First-principles data

ZrNiAuAl in P-6m2; r2SCAN; formation energy -0.63 eV/atom
Lu3GeSe2 in Immm; optB88-vdW (remark: without LO-TO splitting); highest zone-center phonon 205 cm-1
RhCu2In in P4/mmm, uniaxial [001] strain of -1.2%; r2SCAN+D3(BJ)-ATM+SOC; density of states within about 0.2 eV of the Fermi level 0.246 states/eV per atom; mean Fermi velocity 6.729 10⁵ m/s; energy relative to the unstrained cell 0.794 meV/atom; uniaxial stress, positive in tension -1.556 GPa
Nb2Ta in C2/m, uniaxial [100] strain of +1.5%; MS1; volume 17.8 Å³/atom
YBiS2Se in P2/m; rev-vdW-DF2 (remark: doubtful); hole mass (harmonic mean over directions) 0.402 m_e
CdZn3Se3Te in Pmm2, +1.2% uniaxial strain along [010]; LDA; volume 24.6 Å³/atom
ordered Al0.5In0.5P0.25As0.25Sb0.5 in Fmm2; B1WC; volume 27.3 Å³/atom
AgLaTe2 in R-3m; PET-OMat-S+D3(BJ) (machine-learned potential) (remark: without LO-TO splitting); highest zone-center phonon 124 cm-1
ordered ReSSe0.5Te0.5 in P3m1; rev-vdW-DF2; density of states within about 0.2 eV of the Fermi level 0.711 states/eV per atom
Sc2ZrN3 in Immm, uniaxial [010] strain of -1.5%; SevenNet-l3i5 (machine-learned potential); lowest optical phonon at the zone centre (negative if imaginary) 167.3 cm⁻¹
ordered Mg0.8Zn0.2S0.4Te0.6 in Imm2; PBEsol; formation energy -0.93 eV/atom
TiRu2Ni in P4/mmm; HSE06; elastic Debye temperature 476.5 K
SnIn4Te7 in P-3m1; LDA; calculated band gap 0.00 eV
Fr2HfF6 in P-3m1; r2SCAN; volume 20.7 Å³/atom
TaTi2Mo5 in I4/mmm; r2SCAN; density 9.894 g/cm³; mean distance to the nearest neighbour 2.742 Å; lattice constant a 6.338 Å; lattice constant c 6.320 Å; mean distance from the Ti site to its 8 nearest neighbours 2.742 Å
RbCdGaBr6 in P312; r2SCAN-L (remark: doubtful); hole mass (harmonic mean over directions) 2.210 m_e
Al2VAsO8 in F-43m; TASK; electron effective mass 4.51 m_e
Nb2B in R3m; PBEsol; lowest optical phonon at the zone centre (negative if imaginary) -93.06 cm⁻¹
Cu2Al3 in P-3m1; r2SCAN; formation energy -0.19 eV/atom
Hf6NiGe2 in P-62m, uniaxial [0001] strain of -0.5%; PBEsol; volume 18.5 Å³/atom
RuNiMgGa in F-43m; HISS (remark: without LO-TO splitting); highest zone-center phonon 347 cm-1
lithium arsenide (Li3As) in Pm-3n; HSE06; calculated band gap 1.53 eV
CrAu5 in Cmmm, ε_biax = -1.5% in the (001) plane; r2SCAN; density of states within about 0.4 eV of the Fermi level 0.315 states/eV per atom; highest zone-centre vibration of the computed cell 187.2 cm⁻¹; largest spin moment on one atom 3.944 μB
CsLiSeO4 in F-43m; r2SCAN+D4; volume 19.0 Å³/atom
Hg7Se3Te4 in R3m; r2SCAN (remark: without LO-TO splitting); highest zone-center phonon 167 cm-1
Zr3Si4C7 in R3m; PBEsol (remark: without LO-TO splitting); highest zone-center phonon 840 cm-1
ordered Ti2In0.5Ga0.5 in C2/m; r2SCAN (remark: doubtful: it relaxed to a cell whose proportions differ from the given one's by over 8%); elastic Debye temperature 384.7 K
indium monosulfide (InS) in Pnnm, ε_biax = -2.4% in the (100) plane; PBEsol; volume 23.2 Å³/atom [experiment: unstrained InS (Pnnm): volume 23.29 Å³/atom (diffraction)]
Li5Ag in P-62m; HISS+SOC; density of states within about 0.2 eV of the Fermi level 0.342 states/eV per atom
BeZnSnSiAs4 in I-4; LDA; hole mass (harmonic mean over directions) 0.141 m_e; energy of mixing from Be2SnSiAs4 and Zn2SnSiAs4 in the I-4 structure 17.26 meV/atom
copper gallium telluride (CuGaTe2) in Cm; PBEsol+D3; calculated band gap 0.00 eV [experiment: CuGaTe2 (chalcopyrite, I-42d): band gap 1.24 eV]
Ti5TaIr2 in P-4m2; TM; volume 15.7 Å³/atom